First-principles data

compound  symmetry  case  method  volume [Å³ per atom]  experiment
zincblende ZnS  -  biaxially strained by -1% in the (001) plane  Stillinger-Weber (force field)  20  unstrained ZnS (F-43m): volume = 19.84 Å³/atom (diffraction)
ordered NiGe0.25Si0.75  R3  biaxially strained by -0.5% in the (0001) plane  DFT (PBE)  12  -
ScAl2BSb4  P3m1  -  DFT (PBE)  28  -
α-MoB  -  -  PET-OMAD-S (machine-learned potential)  10  volume = 10.23 Å³/atom (diffraction)